| crystal | space group | case | observed | method | remark | result |
|---|---|---|---|---|---|---|
| Ba3Lu4O9 | R32 | - | Ba3Lu4O9 (R3): volume = 16.24 Å³/atom (diffraction) | r²SCAN+D3(BJ)-ATM | - | average volume per atom 16.0 Å3/atom |
| monoclinic In2SbAlP3As | Pm | - | - | DFT-PBEsol | - | average bond length from In to its 4 closest atoms 2.594 angstrom; average bond length from Sb to its 4 closest atoms 2.678 angstrom |
| Sr2CuZnO4 | P4/mmm | -1% biaxial strain in the (001) plane | - | PBEsol+DMFT | - | theoretical VBM–CBM gap 0.00 eV |
| HfO2 | P42/nmc | - | HfO2 (amorphous): band gap = 5.7 eV (electron energy loss spectroscopy) | DD-r²SCANH+SOC | - | theoretical VBM–CBM gap 7.15 eV |
| rhombohedral Ga2O3 | R3m | -1.5% (0001) biaxial strain | unstrained Ga2O3 (β, C2/m): smallest direct gap = 4.9 eV (ARPES) | AM05 | - | theoretical minimum vertical band gap 2.257 eV |
| orthorhombic Cs4Mg2SnSi | Amm2 | - | - | DFT-PBEsol | - | theoretical VBM–CBM gap 0.31 eV |
| ZrSeTe | C2/m | +1.6% uniaxial strain along [100] | - | rVV10 | - | theoretical VBM–CBM gap 0.00 eV |
| rhombohedral Cr2Se3 | R-3c | - | - | PET-OMat-S (machine-learned potential) | - | lowest ω_opt(Γ) (< 0 if imaginary) 100.8 1/cm |
| rhombohedral In2Ga2PAs3 | R3m | +2% (10-10) biaxial strain | - | DFT-HSE06 | - | theoretical minimum vertical band gap 0.293 eV |
| orthorhombic ordered Mn2Ga0.5Al0.5 | Cmmm | -3.6% (001) biaxial strain | - | DFT-r2SCAN | - | lowest ω_opt(Γ) (< 0 if imaginary) 207.2 1/cm |
| high-pressure clinoenstatite (MgSiO3) | C2/c | -1.5% biaxial strain in the (001) plane | unstrained MgSiO3 (R-3): highest zone-centre phonon = 802 cm⁻¹ (powder, 293 K, Raman spectroscopy) | DFT-PBEsol | without LO-TO splitting | highest Γ-point phonon frequency 1061 1/cm |
| thortveitite (Sc2Si2O7) | C2/m | -1.2% biaxial strain in the (001) plane | - | DD-r²SCANH | - | theoretical minimum vertical band gap 8.310 eV |